Calculated properties

When Y3MoRu4 in No. 123 is calculated with DFT (r2SCAN), the resistivity from phonons at 300 K (in the basal plane) is 17.33 μΩ cm, the resistivity from phonons at 300 K (along c) is 98.09 μΩ cm, the electron-phonon coupling constant λ is 0.536 and the electrons' mean free path at 300 K is 10.77 nm.
When ZrTiN2 in No. 166 is calculated with DFT (PBEsol), the resistivity from phonons at 300 K (in the basal plane) is 15.84 μΩ cm, the resistivity from phonons at 300 K (along c) is 14.61 μΩ cm, the electron-phonon coupling constant λ is 0.695 and the electrons' mean free path at 300 K is 4.585 nm.
We ran DFT (r2SCAN) on Rh2ZnAl in No. 123 and found that its resistivity from phonons at 300 K (in the basal plane) is 3.236 μΩ cm, its resistivity from phonons at 300 K (along c) is 3.763 μΩ cm, its electron-phonon coupling constant λ is 0.106 and its electrons' mean free path at 300 K is 36.04 nm.
When SrTaIr2Al in No. 119 is calculated with DFT (r2SCAN), the resistivity from phonons at 300 K (in the basal plane) is 43.22 μΩ cm, the resistivity from phonons at 300 K (along c) is 50.61 μΩ cm, the electron-phonon coupling constant λ is 0.438 and the electrons' mean free path at 300 K is 4.092 nm.
When Ti3C2Ge in No. 194 (ε_biax = -1.6% in the (0001) plane) is calculated with DFT (r2SCAN), the resistivity from phonons at 300 K (in the basal plane) is 14.83 μΩ cm, the resistivity from phonons at 300 K (along c) is 21.42 μΩ cm, the electron-phonon coupling constant λ is 0.294 and the electrons' mean free path at 300 K is 10.26 nm. When unstrained Ti3C2Ge (312 MAX phase, P63/mmc) is measured, the resistivity is 28 μΩ cm (300 K). When unstrained Ti3C2Ge (MAX phase, P63/mmc) is measured, the resistivity is 28 μΩ cm (300 K, residual resistivity ratio 5.6).
We ran DFT (r2SCAN) on CaMgZn2Al in I-4m2 and found that its resistivity from phonons at 300 K (in the basal plane) is 10.99 μΩ cm, its resistivity from phonons at 300 K (along c) is 9.569 μΩ cm, its electron-phonon coupling constant λ is 0.373 and its electrons' mean free path at 300 K is 10.53 nm.
When La2SbTe in No. 160 is calculated with DFT (r2SCAN), the resistivity from phonons at 300 K (in the basal plane) is 55.72 μΩ cm, the resistivity from phonons at 300 K (along c) is 120.5 μΩ cm, the electron-phonon coupling constant λ is 0.374 and the electrons' mean free path at 300 K is 4.042 nm.
When V3PdCu in No. 107 is calculated with DFT (r2SCAN), the resistivity from phonons at 300 K (in the basal plane) is 32.43 μΩ cm, the resistivity from phonons at 300 K (along c) is 68.33 μΩ cm, the electron-phonon coupling constant λ is 0.461 and the electrons' mean free path at 300 K is 3.912 nm.
We ran DFT (r2SCAN) on Nb4W3Mo2 in No. 164 and found that its resistivity from phonons at 300 K (in the basal plane) is 4.957 μΩ cm, its resistivity from phonons at 300 K (along c) is 6.096 μΩ cm, its electron-phonon coupling constant λ is 0.239 and its electrons' mean free path at 300 K is 17.14 nm.
We ran DFT (r2SCAN) on Ba3La in No. 187 and found that its resistivity from phonons at 300 K (in the basal plane) is 121.5 μΩ cm, its resistivity from phonons at 300 K (along c) is 129.9 μΩ cm, its electron-phonon coupling constant λ is 0.563 and its electrons' mean free path at 300 K is 2.442 nm.
When WAgPtNi in No. 119 is calculated with DFT (r2SCAN), the resistivity from phonons at 300 K (in the basal plane) is 27.83 μΩ cm, the resistivity from phonons at 300 K (along c) is 102.8 μΩ cm, the electron-phonon coupling constant λ is 0.444 and the electrons' mean free path at 300 K is 3.517 nm.
We ran DFT (PBEsol) on TaWTiC3 in No. 146 (remark: doubtful) and found that its resistivity from phonons at 300 K (in the basal plane) is 97.87 μΩ cm, its resistivity from phonons at 300 K (along c) is 130.8 μΩ cm, its electron-phonon coupling constant λ is 2.040 and its electrons' mean free path at 300 K is 0.845 nm.
When Ir5ZnAl4 in No. 123 is calculated with DFT (r2SCAN), the resistivity from phonons at 300 K (in the basal plane) is 2.467 μΩ cm, the resistivity from phonons at 300 K (along c) is 3.001 μΩ cm, the electron-phonon coupling constant λ is 0.062 and the electrons' mean free path at 300 K is 88.61 nm.
We ran DFT (r2SCAN) on BaZnNiGa in No. 160 and found that its resistivity from phonons at 300 K (in the basal plane) is 24.50 μΩ cm, its resistivity from phonons at 300 K (along c) is 136.4 μΩ cm, its electron-phonon coupling constant λ is 0.525 and its electrons' mean free path at 300 K is 5.353 nm.
We ran DFT (r2SCAN) on Ta4WC2N3 in No. 156 and found that its resistivity from phonons at 300 K (in the basal plane) is 17.87 μΩ cm, its resistivity from phonons at 300 K (along c) is 476.1 μΩ cm, its electron-phonon coupling constant λ is 0.265 and its electrons' mean free path at 300 K is 8.955 nm.
We ran DFT (r2SCAN) on ZrHf3Al2C2 in No. 156 (in the unit cell of ZrNb3Al2C2) and found that its resistivity from phonons at 300 K (in the basal plane) is 12.29 μΩ cm, its resistivity from phonons at 300 K (along c) is 40.46 μΩ cm, its electron-phonon coupling constant λ is 0.254 and its electrons' mean free path at 300 K is 10.17 nm.
When Sr2CuGe in No. 160 is calculated with DFT (r2SCAN), the resistivity from phonons at 300 K (in the basal plane) is 32.72 μΩ cm, the resistivity from phonons at 300 K (along c) is 680.0 μΩ cm, the electron-phonon coupling constant λ is 0.365 and the electrons' mean free path at 300 K is 5.965 nm.
When yttrium monotelluride in No. 129 (in the unit cell of ScTe) is calculated with DFT (r2SCAN), the resistivity from phonons at 300 K (in the basal plane) is 20.57 μΩ cm, the resistivity from phonons at 300 K (along c) is 127.9 μΩ cm, the electron-phonon coupling constant λ is 0.405 and the electrons' mean free path at 300 K is 6.854 nm.
We ran DFT (PBEsol) on TaPdSi in P-62m (remark: doubtful) and found that its resistivity from phonons at 300 K (in the basal plane) is 235.6 μΩ cm, its resistivity from phonons at 300 K (along c) is 149.4 μΩ cm, its electron-phonon coupling constant λ is 1.506 and its electrons' mean free path at 300 K is 1.113 nm.
We ran DFT (r2SCAN) on TiAlB4 in No. 191 ((2,2) superlattice) and found that its resistivity from phonons at 300 K (in the basal plane) is 10.10 μΩ cm, its resistivity from phonons at 300 K (along c) is 15.53 μΩ cm, its electron-phonon coupling constant λ is 0.307 and its electrons' mean free path at 300 K is 15.76 nm.
We ran DFT (r2SCAN) on Nb2Ni in I4/mcm and found that its resistivity from phonons at 300 K (in the basal plane) is 69.78 μΩ cm, its resistivity from phonons at 300 K (along c) is 48.39 μΩ cm, its electron-phonon coupling constant λ is 0.790 and its electrons' mean free path at 300 K is 1.710 nm.
We ran DFT (PBEsol) on Mo6RuAlC4 in No. 187 (remark: doubtful) and found that its resistivity from phonons at 300 K (in the basal plane) is 60.92 μΩ cm, its resistivity from phonons at 300 K (along c) is 251.6 μΩ cm, its electron-phonon coupling constant λ is 1.223 and its electrons' mean free path at 300 K is 1.384 nm.
We ran DFT (r2SCAN) on AuPd in P3m1 and found that its resistivity from phonons at 300 K (in the basal plane) is 8.346 μΩ cm, its resistivity from phonons at 300 K (along c) is 9.754 μΩ cm, its electron-phonon coupling constant λ is 0.209 and its electrons' mean free path at 300 K is 15.34 nm. As measured, AuPd (alloy, Fm-3m) has a resistivity of 23.53 μΩ cm (293 K, recommended value from a critical evaluation of measurements).
When Ag2CuGeS4 in No. 82 (in the unit cell of Ag2CuSiS4) is calculated with DFT (r2SCAN), the resistivity from phonons at 300 K (in the basal plane) is 94.49 μΩ cm, the resistivity from phonons at 300 K (along c) is 115.5 μΩ cm, the electron-phonon coupling constant λ is 0.487 and the electrons' mean free path at 300 K is 3.024 nm.
We ran DFT (r2SCAN) on Ta3Mo3Sb2 in No. 155 (in the unit cell of V3Mo3Sb2) and found that its resistivity from phonons at 300 K (in the basal plane) is 18.47 μΩ cm, its resistivity from phonons at 300 K (along c) is 17.94 μΩ cm, its electron-phonon coupling constant λ is 0.387 and its electrons' mean free path at 300 K is 7.006 nm.
When Nb2W in I4/mmm is calculated with DFT (PBEsol), the resistivity from phonons at 300 K (in the basal plane) is 8.479 μΩ cm, the resistivity from phonons at 300 K (along c) is 11.14 μΩ cm, the electron-phonon coupling constant λ is 0.631 and the electrons' mean free path at 300 K is 7.284 nm.
When Ti3N in No. 167 is calculated with DFT (r2SCAN), the resistivity from phonons at 300 K (in the basal plane) is 112.9 μΩ cm, the resistivity from phonons at 300 K (along c) is 56.77 μΩ cm, the electron-phonon coupling constant λ is 0.586 and the electrons' mean free path at 300 K is 1.895 nm.
We ran DFT (r2SCAN) on CaScCu2Si2 in No. 164 (in the unit cell of CaScCu2Ga2) and found that its resistivity from phonons at 300 K (in the basal plane) is 18.29 μΩ cm, its resistivity from phonons at 300 K (along c) is 86.81 μΩ cm, its electron-phonon coupling constant λ is 0.225 and its electrons' mean free path at 300 K is 11.82 nm.
We ran DFT (r2SCAN) on TiNbZn6 in No. 123 and found that its resistivity from phonons at 300 K (in the basal plane) is 22.24 μΩ cm, its resistivity from phonons at 300 K (along c) is 28.37 μΩ cm, its electron-phonon coupling constant λ is 0.284 and its electrons' mean free path at 300 K is 6.670 nm.
We ran DFT (r2SCAN) on Rh3Al in No. 139 (in the unit cell of Ag3Al) and found that its resistivity from phonons at 300 K (in the basal plane) is 163.7 μΩ cm, its resistivity from phonons at 300 K (along c) is 209.7 μΩ cm, its electron-phonon coupling constant λ is 1.064 and its electrons' mean free path at 300 K is 1.735 nm.
We ran DFT (r2SCAN) on CaLaAg2As2 in No. 164 (in the unit cell of CaLaPd2As2) and found that its resistivity from phonons at 300 K (in the basal plane) is 70.08 μΩ cm, its resistivity from phonons at 300 K (along c) is 230.6 μΩ cm, its electron-phonon coupling constant λ is 0.542 and its electrons' mean free path at 300 K is 3.323 nm.
When VMo2AlC2 in No. 194 (in the unit cell of TiMo2AlC2) is calculated with DFT (r2SCAN), the resistivity from phonons at 300 K (in the basal plane) is 27.34 μΩ cm, the resistivity from phonons at 300 K (along c) is 101.4 μΩ cm, the electron-phonon coupling constant λ is 0.614 and the electrons' mean free path at 300 K is 3.306 nm.